crystal, space group, system, theory, result, measured
Au4BaAs2, -, "(100)-cut slab, roughly 12 angstroms thick, using the ordered phase's crystallographic axes, outermost gold atoms replaced by silver", r2SCAN, work function 3.5 eV, -
Mn2ZrB2, No. 139, "(100)-oriented surface, 11.8 Å thick film", LDA, density of states within about 0.2 eV of the Fermi level 0.842 states/eV per atom; spin polarisation near the Fermi level 11.08 %; largest spin moment on one atom 3.232 μB, -
ordered W0.5Mo0.5SSe, No. 25, -, sX-LDA, calculated widest gap near the Fermi level 0.956 eV; calculated gap between filled and empty levels 0.956 eV, "W0.5Mo0.5SSe (alloy, P63/mmc): optical gap = 1.74 eV (nanostructure, UV-Vis absorbance)"
CdMg2S3, No. 43, "(010)-oriented surface, 12.1 Å thick film", PBEsol, ionization energy 6.4 eV, -